DFT results

We ran DFT-PBEsol on moganite (silica) (C2/c, No. 15) and found that its atomic volume is 13.0 Å3/atom. Measurements on it find a volume of 12.67 Å³/atom (298 K, diffraction).